At the PBE+D3(BJ) level, Al3PAs2 (space group P3m1) (on the lattice of Ga3PAs2) shows a calculated band-gap energy of 1.4 eV.

At the PBE level, CaTe (space group Fm$\bar{3}$m, #225) (lattice fixed to that of PbTe) shows a calculated band-gap energy of 1.8 eV. As measured, unstrained CaTe (Fm-3m) has an optical gap of 4.1 eV.